Task: estimate the r²SCAN result for SrLaAlO4 (I4mm).
Answer: density 5.95 g/cm³, energy above competing phases -10 meV/atom and cohesive energy 6.39 eV/atom
Experimentally, SrLaAlO4 (tetragonal, I4/mmm) has a density of 5.93 g/cm³.

Q: What does HSE give for ZnHfN2 (P3m1)?
A: The calculated least direct gap is 3.78 eV.

Q: What does r2SCAN+rVV10 give for Rb2O (Fd-3m)?
A: The calculated band gap is 0.26 eV.

Q: What does r2SCAN+U give for the iron chromium oxide Fe3Cr2O6 (P-1)?
A: The largest atomic moment is 3.39 μB, the magnetisation is 0.00 T and the lead of parallel spins over the best other order is -16 meV per magnetic atom.

Task: estimate the r²SCAN result for the beryllium cobalt oxide BeCoO3 (R3m).
Answer: volume 8.8 Å³ per atom

Q: What does r²SCAN give for the potassium calcium germanide K2Ca3Ge8 (P1)?
A: The formation energy is -0.40 eV per atom.

Task: estimate the r²SCAN result for hexagonal FeScO3.
Answer: largest atomic moment 3.68 μB, magnetisation 0.00 T and lead of parallel spins over the best other order -267 meV per magnetic atom
Experiment gives FeScO3 (R3c) an ordered moment of 3.71 μB (for Fe, roughly, at 5 K).

Task: estimate the r2SCAN+rVV10 result for Sr3CaS4 (R-3m).
Answer: net magnetic moment 0.00 μB per atom

Q: What does r2SCAN+rVV10 give for Ga2Te5 (I4/m)?
A: The volume is 31.4 Å³ per atom.

Q: What does r²SCAN give for Ca2AlAsO6 (R-3)?
A: The volume is 10.1 Å³ per atom.

Q: What does GGA-PBE give for Li2SnTeO6 (Pnn2)?
A: The volume is 11.4 Å³ per atom.
Measurements on Li2SnTeO6 (Pnn2) find a volume of 10.89 Å³/atom (diffraction).

Task: estimate the r2SCAN+rVV10 result for Eu(PF6)Br (R3m).
Answer: formation energy -2.99 eV per atom

Task: estimate the r2SCAN+rVV10 result for the copper nickel sulfide CuNiS6 (P21212).
Answer: volume 16.9 Å³ per atom

Task: estimate the r²SCAN result for the strontium palladium silicide Sr2Pd3Si (R-3m).
Answer: formation energy -0.68 eV per atom

Task: estimate the DD-r2SCANH with spin-orbit coupling result for the lithium bismuth oxide Li3BiO4 (I4/mmm).
Answer: calculated band gap 3.26 eV

Task: estimate the r²SCAN result for the rubidium cadmium arsenide RbCdAs (P4/nmm).
Answer: net magnetic moment 0.00 μB per atom

Q: What does r²SCAN give for NaLi8NSe3 (Pm-3m)?
A: The volume is 15.0 Å³ per atom.

Q: What does r²SCAN give for KCdTl (Pnma)?
A: The net magnetic moment is 0.00 μB per atom.

Q: What does r2SCAN+U give for the lithium cobalt aluminum oxide Li2CoAlO4 (C2/m)?
A: The density is 4.26 g/cm³ and the energy above competing phases is -3 meV/atom.

Task: estimate the HSE result for hydrophilite (calcium dichloride).
Answer: calculated least direct gap 7.03 eV
Experimentally, it has a band gap of 10.5 eV (single crystal, XPS and quantum yield).

Q: What does r²SCAN give for Y4BiO4Br (Cmme)?
A: The volume is 19.4 Å³ per atom.

Task: estimate the GGA-PBE result for YZnPO (R-3m).
Answer: density 5.01 g/cm³, energy above competing phases -25 meV/atom and cohesive energy 4.86 eV/atom

Q: What does r²SCAN give for MoTcN10Cl5 (Pm)?
A: The volume is 20.4 Å³ per atom.

Q: What does PBE0 give for Cs2HfF6 (P-3m1)?
A: The volume is 20.5 Å³ per atom.
In experiments on it, the volume is 19.65 Å³/atom (diffraction).

Task: estimate the r2SCAN+U result for FeO(OH) (Cc).
Answer: volume 13.1 Å³ per atom
In the lab, FeO(OH) (Cmc21) shows a volume of 9.32 Å³/atom (diffraction).

Task: estimate the r²SCAN result for ScCrB3 (Cmcm).
Answer: volume 9.7 Å³ per atom

Q: What does r2SCAN+U give for CoF4 (cobalt(IV) fluoride) (P1) (remark: the magnetic order is undecided)?
A: The net magnetic moment is 0.07 μB per atom.

Task: estimate the r²SCAN result for Li3OF (P63/mmc).
Answer: net magnetic moment 0.00 μB per atom

Task: estimate the r²SCAN result for Na3Fe2(PO4)3 (C2/c).
Answer: net magnetic moment 0.00 μB per atom

Q: What does r²SCAN give for the cesium potassium gold oxide CsK2AuO2 (Pnnm)?
A: The volume is 24.6 Å³ per atom.
In experiments on CsK2AuO2 (Pnma), the volume is 23.91 Å³/atom (diffraction).

Task: estimate the the RPA on formation and cohesion (on PBEsol's orbitals) result for Ti4TcB2As (I4/mcm) (remark: from hcp Ti and grey As).
Answer: formation energy by the RPA -0.88 eV per atom

Q: What does r²SCAN give for GdWO4Cl (C2/m)?
A: The volume is 17.9 Å³ per atom.